Calculated properties

crystal, symmetry, system, theory, remark, cell volume per atom [Å³ per atom], measured
ZnSnBi2, I-42d, -, DFT (PBEsol), -, 34.1, -
ZnCAs2, R-3m, -, DFT (PBEsol), -, 20.7, -
Mg3PtZn2, P4/mmm, -, r2SCAN+SOC, -, 16.7, -
lithium tantalate, Pm-3m, -, BLYP, -, 12.7, "LiTaO3 (R3c): volume = 10.57 Å³/atom (293 K, diffraction)"
AuPd2In, P4/mmm, -, DFT (r2SCAN), -, 16.6, -
ZrTiN2, C2/m, -, hybrid DFT (HSE06), -, 10.7, -
Hf3InN, Pmmm, -, DFT (PBEsol), -, 17.6, -
CdPdNiIn, F-43m, -, LAK, -, 17.4, -
Co2PtNiSi2, P-4m2, -, DFT (LDA), -, 12.5, -
VRuIrGa, F-43m, at 1.5 GPa, DFT (LDA), -, 13.1, -
barium titanium sulfide, P4mm, -, AM05, -, 21.8, BaTiS3 (P63/mmc): volume = 22.92 Å³/atom (diffraction)
Al3NAs2, Imm2, -, optB88-vdW, -, 18.6, -
Cu2SbAsS8, C2, -, r2SCAN+D3(BJ), -, 24.8, -
InGa2Ge, R-3m, -, mBEEF, -, 20.1, -
Ca2Ti2SnO8, C2/m, -, DFT (PBEsol), -, 12.8, -
GaAlO3, Cm, -, DFT (PBEsol), doubtful: it relaxed to a cell whose proportions differ from the given one's by over 8%, 13.3, -
WAlC2, P3m1, -, TM, -, 12.5, -
MgZn5O6, P-3m1, under uniaxial strain of -0.5% in the [0001] direction, DFT (PBEsol), -, 9.6, -
EuGe2-type barium disilicide, -, (0001) plane strained biaxially by -0.75%, hybrid DFT (HSE06), -, 25.1, unstrained BaSi2 (P-3m1): volume = 25.20 Å³/atom (diffraction)
CuAu-I-type MnPd, -, -, WC, -, 14.1, volume = 14.84 Å³/atom (diffraction)
Cs3Rb2AuSb2, R-3m, -, rev-vdW-DF2, -, 43.5, -
H4SnP2F2, C2/m, -, r2SCAN+D3(BJ), -, 14.3, -
ScAlN2, Pmmn, under uniaxial strain of +3% in the [100] direction, BLYP, -, 10.5, -
Cd4S3Te, Cm, under uniaxial strain of -0.5% in the [100] direction, HSEsol+SOC, -, 26.7, -
BeZn3Te4, I-42m, -, DFT (r2SCAN), -, 27.0, -
NaAlSnTe4, I-4, -, AM05, -, 37.5, -
ScCu2Ga3, P6/mmm, -, DFT (r2SCAN), -, 15.3, -
Ga4AlPAs4, R3m, -, DFT (LDA), -, 21.7, -
Sr2NiAl2Ga, P-6m2, -, DFT (PBEsol), -, 24.3, -
ZrTiSe6, Pm, -, DFT (LDA), -, 21.0, -
MgIr2Ga, P4/mmm, (100) plane strained biaxially by +1.5%, DFT (r2SCAN), -, 14.3, -
Ca3Zn2P4, C2/m, -, DFT (PBEsol), -, 19.6, -